Calculated properties

Bi2Se2Te in R3m, sheet, 2 layers | HSE06+D3 | computed band gap 0.9 eV [experimental value: bulk Bi2Se2Te (alloy, R-3m): band gap 0.25 eV (ARPES at 10-80 K)]